Calculated properties

With HSE06, we obtain for FeCo5Zn2 (space group I4/mmm) a calculated band gap of 0.0 eV.
Calculations on a (010) slab of CrPt5 (space group Cmmm) (17.5 Å thick) with HISS yield a calculated band gap of 0.0 eV.
Calculations on the (110) surface of Ba8AuIn2 (space group C2/m) (11.2 Å film) with HSE12s yield a calculated band gap of 0.0 eV.
With HSE06, we obtain for a (11-20) slab of CdSnCl6 (space group R-3) (9.4 Å thick) a calculated band gap of 2.5 eV.
Calculations on a (100) slab of ScPd2In7 (space group I4/mmm) (4.5 Å thick) with r2SCAN yield a calculated band gap of 0.0 eV.
Calculations on CoPd2Sb8 (space group P-1) with PBEsol+DMFT yield a calculated band gap of 0.0 eV.
Calculations on a (100)-oriented film of GdVO4 (with a thickness of about 7 Å) with HSE06 yield a calculated band gap of 4.6 eV.
With HSEsol, we obtain for a (001) film of MgLa3Al (about 11 Å thick ({110} on the underlying tetragonal axes), with Lu for the outermost La) a calculated band gap of 0.0 eV.
Calculations on a (110) film of La2AuCu (about 8 Å thick (on the ordered crystal's own axes), with Ag for the outermost Au) with PBEsol yield a calculated band gap of 0.0 eV.
With PBEsol, we obtain for a (10-10) slab of rhombohedral Ni3Se2 (6.9 Å thick) a calculated band gap of 0.0 eV.
Calculations on the (100) surface of CaRh2GaGe (space group P4/nmm) (8.3 Å film) with PBEsol yield a calculated band gap of 0.0 eV.
With HSE06, we obtain for a (010) slab of Y6Rh5Pd (space group Cmmm) (21.5 Å thick) a calculated band gap of 0.0 eV.
With r2SCAN, we obtain for a (10-10) slab of UPt3 (space group P63/mmc) (9.8 Å thick) (remark: doubtful: the cell isn't fully relaxed) a calculated band gap of 0.0 eV. As measured, bulk UPt3 (P63/mmc) has a band gap of 0 eV (a metal, no gap).
Calculations on LaRhGa4SiGe (space group P4mm) with rev-vdW-DF2 yield a calculated band gap of 0.0 eV.
Calculations on a (001)-oriented film of Zr3Sn (roughly 10 Å in thickness, outermost Sn sites occupied by Pb) with HSE06 yield a calculated band gap of 0.0 eV.
Calculations on a (010) slab of GdO2 (space group C2/m) (3.9 Å thick) with HSE06 yield a calculated band gap of 4.4 eV.